Calculated properties

Co4 Fe1 V3 in I4/mmm, at a pressure of 5 GPa | PBEsol+DMFT | theoretical band gap: 0.00 eV
Cd1 Hg1 Mg2 Te4 in P3m1, in the Mg2HgZnTe4 lattice | M08-SO | reflectance at 589 nm: 17.39 % | refractive index at 589 nm: 2.430 | extinction coefficient at 589 nm: 0.000 | refractive index at 193 nm: 2.759 | extinction coefficient at 193 nm: 1.239
L12 Ni3In, ferromagnetic | r2SCAN | density of states within about 0.4 eV of the Fermi level: 0.751 states/eV per atom | spin polarisation near the Fermi level: -52.33 % | largest spin moment on one atom: 0.337 μB
B2 Ir3 U1 in P6/mmm, +0.5% [0001] uniaxial strain | PBEsol (remark: without LO-TO splitting) | top optical phonon: 664 cm⁻¹
AlB2-type CrB2 in P6/mmm | HSE06 | volume: 7.9 Å³ per atom [lab value: volume = 7.82 Å³/atom (diffraction)]
ZrTe5 in Cmcm, -3% biaxial strain in the (001) plane, other dimensions held | SCAN+rVV10 | energy relative to the unstrained cell: 12.52 meV/atom | mean in-plane stress, positive in tension: -2.144 GPa
Nb3WFe2 in P4/mmm, spins ferromagnetic | r2SCAN+SOC | net moment: 0.41 μB per atom
Hg1 Pb3 Se5 Sn1 in R3m | PET-OMat-S (machine-learned potential) | elastic constant C11: -47.90 GPa | elastic constant C12: 145.6 GPa | elastic constant C13: 31.39 GPa | elastic constant C33: 52.91 GPa | elastic constant C44: -165.6 GPa
Cd2 S1 Se1 Te3 Zn3 in Cm | r2SCAN | volume: 27.9 Å³ per atom
scheelite-type ScVO4 in I41/a | PBEsol | volume: 10.3 Å³ per atom [lab value: ScVO4 (I41/amd): volume = 11.79 Å³/atom (296 K, diffraction)]
Cu1 Mg7 O8 in R-3m | r2SCAN | lattice constant a: 2.970 Å | lattice constant c: 58.14 Å | density: 4.056 g/cm³ | mean distance to the nearest neighbour: 2.095 Å | shortest distance from O to its first shell of neighbours: 2.077 Å | longest distance from O to its first shell of neighbours: 2.124 Å
Cu5 Pd1 V2 in P-4m2 | mBEEF | density of states within about 0.2 eV of the Fermi level: 0.989 states/eV per atom
Cr6 Ge6 Zr1 in P6/mmm, -0.75% [0001] uniaxial strain | MS-PBEl | density of states within about 0.4 eV of the Fermi level: 0.702 states/eV per atom
MgLaAu2Zn2 in C2/m | r2SCAN+SOC | density of states within about 0.2 eV of the Fermi level: 0.557 states/eV per atom
Ag1 Al6 Cu2 Ni1 in P3m1 | LDA | energy of formation: -0.28 eV per atom
Al5 Cu1 Ir1 Nb1 in P3m1 | PBEsol+DMFT | largest lasting moment of a d shell in the paramagnet: 0.209 μB | largest instantaneous moment of a d shell: 1.773 μB | mass enhancement of the quasiparticles: 1.086
As2 Cu1 O6 in P-1, -2.4% [010] uniaxial strain | PBEsol+DMFT | largest lasting moment of a d shell in the paramagnet: 0.843 μB | largest instantaneous moment of a d shell: 0.933 μB
In2AlPAs2 in P-3m1 | PET-OMAD-S (machine-learned potential) | volume: 20.4 Å³ per atom
Bi1 N1 Y2 in P4/nmm | rMS-RPBEl (remark: doubtful: it includes the strain energy of another functional's geometry) | energy of formation: -1.28 eV per atom
Hf1 N5 Ti2 W2 in R3m | SCAN+rVV10 | density of states within about 0.2 eV of the Fermi level: 0.462 states/eV per atom
Mo3PtB4 in Pmmm | PBEsol | volume: 10.3 Å³ per atom
Be2 S7 Zn5 in R3m, ε_biax = +3% in the (0001) plane, all other strains zero | r2SCAN+rVV10 | hole mass (harmonic mean over directions): 0.586 m_e | energy relative to the unstrained cell: 18.70 meV/atom | mean in-plane stress, positive in tension: 5.225 GPa
As1 Ga3 In1 P3 in R3m | HSE06 | theoretical smallest direct gap: 1.195 eV
Cd7 S5 Se1 Te1 in R3m | LDA | theoretical band gap: 0.00 eV
Co1 Mn1 Rh1 Si1 in F-43m, -2% equibiaxial strain in (001) | PBEsol+DMFT | theoretical band gap: 0.00 eV
Al5 Ni3 Pt1 Ru1 in P4mm | r2SCAN | density of states within about 0.2 eV of the Fermi level: 0.397 states/eV per atom
Rb3SeO4F in I4/mcm, on the lattice of K3SeO4F | CAM-B3LYP | theoretical band gap: 9.67 eV
Cs2LiCrH6 in P-3m1, spins alternating (0001) planes | SOGGA | largest spin moment on one atom: 2.861 μB | energy relative to the ferromagnetic start: 0.31 meV per Cr atom
PbMgSn3Se2Te3 in Amm2 | r2SCAN50 | theoretical smallest direct gap: 2.359 eV
Cu1 Ni2 Ru3 in P3m1 | vdW-DF | density of states within about 0.2 eV of the Fermi level: 1.068 states/eV per atom
Pb3H4Br2 in P-3m1 | r2SCAN (remark: doubtful: two programs disagree under PBEsol) | Poisson's ratio (Hill average): 0.296
Cd1 S1 in P63mc, P63mc symmetry prior to optimization | PBEsol | volume: 24.8 Å³ per atom [lab value: Cd1 S1 (F-43m): volume = 24.81 Å³/atom (diffraction)]